Simulation summary

Within PET-OMat-S (machine-learned potential), AlWCN (P3m1) is found to have an average volume per atom of 12 Å³ per atom. trigonal Cd3SSe2 (P31m, no. 157) was studied in GGA-PBEsol, where its formation energy equals -0.6 eV atom⁻¹. Within r²SCAN+rVV10, rhombohedral SrLa2TiO6 (R-3, no. 148) is found to have a formation energy of -3.5 eV atom⁻¹. FePt (Fddd) was studied in r²SCAN, where its magnetic moment per atom equals 1.8 μB/atom. In experiments on FePt (P4/mmm), the saturation moment per atom is 1.7 μB (magnetization). Within GGA-PBEsol, B11 TiAg (P4/nmm) is found to have a DOS within ~0.2 eV of E_F of 0.464 states/eV per atom. Within r²SCAN, tetragonal ZnInGe (P4/nmm, no. 129) is found to have an average volume per atom of 20 Å³ per atom. Within WC, orthorhombic WMoRhCu (Pmmm, no. 47) is found to have a DOS within ~0.2 eV of E_F of 0.952 states/eV per atom and an average v_F of 3.563 10⁵ m/s. Ti3TaMoAl (I4/mmm) was studied in vdW-DF-C09, where its DOS within ~0.4 eV of E_F equals 1.246 states/eV per atom. Within r²SCAN, tetragonal MoNbO4 (P-421m, no. 113) is found to have an average volume per atom of 11 Å³ per atom. rhombohedral Zr2InS (R3m, no. 160) was studied in r²SCAN+rVV10, where its average volume per atom equals 21 Å³ per atom. orthorhombic CsAg2I3 (Immm, no. 71) was studied in MS1, where its calculated E_g^dir equals 2.372 eV. monoclinic Na2In4ICl5 (C2/m, no. 12) was studied in PET-OMat-S (machine-learned potential), where its formation energy equals -1.2 eV atom⁻¹. Within r²SCAN+D3(BJ), monoclinic Pd3TeS3Se2 (Cm, no. 8) (on the lattice of Pt3TeS3Se2) is found to have a min. optical phonon freq. at Γ (imag. as negative) of 73.15 1/cm. Within GGA-PBEsol, SrGa2O4 (C2) is found to have a bulk modulus B_0 of 69 GPa. MoSi2-type Cr2Al (+0.8% biaxial strain in the (110) plane) was studied in r²SCAN, where its lattice parameter along the a axis equals 2.934 Å, its unit-cell edge length c equals 8.708 Å, its mass density equals 5.804 g cm⁻³, its average nearest-neighbor distance equals 2.438 Å, its minimum distance from Al to its nearest neighbors equals 2.618 Å and its longest Al–neighbour distance in the first coordination sphere equals 2.934 Å. Measurements on unstrained Cr2Al (C48 type, I4/mmm) find a = 3.004, c = 8.647 Å. Measurements on unstrained Cr2Al (I4/mmm) find a density of 5.633 g/cm³ (X-ray). Within PBEsol+D3, Ba2I3Br (P-4m2) is found to have a max. Γ phonon freq. (computed cell) of 102.7 1/cm and a formation energy referenced to the Fm-3m phases of BaI2 and BaBr2 of 18.17 meV/atom.